AsI₃ in R3̄ (uniaxial strain ∥ [11̄00]: +1%) was studied in DFT (LDA), where its theoretical minimum direct band gap equals 2.084 eV. Within AM05, In₃AlP₂As₂ in Cm is found to have a theoretical minimum direct band gap of 0.545 eV. SnGe₁₀Si in Pm (shear strain of +2.25% between the [001] and [010] directions) was studied in DFT (r2SCAN) (remark: doubtful: the gap is so narrow that the bands may be crossed or inverted), where its theoretical minimum direct band gap equals 0.070 eV. In₂S₃ in R3̄m (+2% strain along the [11̄00] axis, no transverse cell relaxation) was studied in DFT (LDA), where its theoretical minimum direct band gap equals 0.762 eV. Experiment gives unstrained In2S3 (β, I41/amd) a smallest direct gap of 2.03 eV (300 K, optical). AlPO4 in P63mc was studied in HSE06@PBE, where its theoretical minimum direct band gap equals 7.098 eV. Within HSEsol, tetragonal Zn₃P₂ is found to have a theoretical minimum direct band gap of 1.065 eV. Experimentally, Zn3P2 (P42/nmc) has a band gap of 1.51 eV (300 K). willemite-II Si₃N₄ (biaxially strained by +1.5% in the (111) plane) was studied in DFT-PBE, where its theoretical minimum direct band gap equals 3.932 eV. In experiments on unstrained Si3N4 (cubic spinel, Fd-3m), the band gap is 4.8 eV (powder, soft X-ray absorption and emission spectroscopy). Within GFN1-xTB (tight binding), a two-dimensional (2D) nanosheet of B₂PN (uniaxial ε = -0.8% along the shortest lattice translation) is found to have a theoretical minimum direct band gap of 1.412 eV. Within PBE0@PBE, a two-dimensional (2D) nanosheet of HfZrS₂Se₂ is found to have a theoretical minimum direct band gap of 2.348 eV. cubic perovskite CaSnO3 in Pm-3m (at 2.5 GPa) was studied in LAK, where its theoretical minimum direct band gap equals 4.119 eV. Within DFT (r2SCAN), GaAl₂PAs₂ in P3m1 is found to have a theoretical minimum direct band gap of 1.886 eV. K₄ZnP₂ in R3̄m was studied in revPBE, where its theoretical minimum direct band gap equals 1.145 eV. Within HSE03, a two-dimensional (2D) nanosheet of ZrPtSe₄ is found to have a theoretical minimum direct band gap of 1.139 eV. ScN in P6₃mc (lattice fixed to that of InN) was studied in hybrid DFT (HSE06), where its theoretical minimum direct band gap equals 4.162 eV. Measurements on unstrained ScN (rock-salt, Fm-3m) find a smallest direct gap of 2.1 eV. Within DFT-PBE, Ge₃Si₇ in Cm is found to have a theoretical minimum direct band gap of 0.745 eV. SnGeO3 in Amm2 was studied in DFT (LDA), where its theoretical minimum direct band gap equals 2.834 eV. Within HSE03, Te₃O₄ in Pmmm (2 GPa) is found to have a theoretical minimum direct band gap of 0.885 eV. KNaGeF6 in F-43m (-1.5% biaxial strain in the (001) plane) was studied in HSE06@PBE, where its theoretical minimum direct band gap equals 8.111 eV. BaAg2Se2 in I4/mmm (-1% biaxial strain in the (001) plane) was studied in HSE06@PBE, where its theoretical minimum direct band gap equals 1.565 eV. ScGe₂SbTe₅ in P3m1 (+2.4% (0001) biaxial strain, out-of-plane dimension fixed) was studied in hybrid DFT (HSE06), where its theoretical minimum direct band gap equals 0.757 eV. Within B3LYP, BaCaHf₂O₆ in P4/mmm (lattice fixed to that of SrCaHf₂O₆) is found to have a theoretical minimum direct band gap of 5.661 eV. Within optB88-vdW, SnGeO₂ in Cmc2₁ (3 GPa) is found to have a theoretical minimum direct band gap of 1.782 eV. LiMg6InO8 in P4/mmm was studied in LAK, where its theoretical minimum direct band gap equals 3.568 eV. A two-dimensional (2D) nanosheet of AuGaBr₄ was studied in DFT-PBEsol, where its theoretical minimum direct band gap equals 0.713 eV.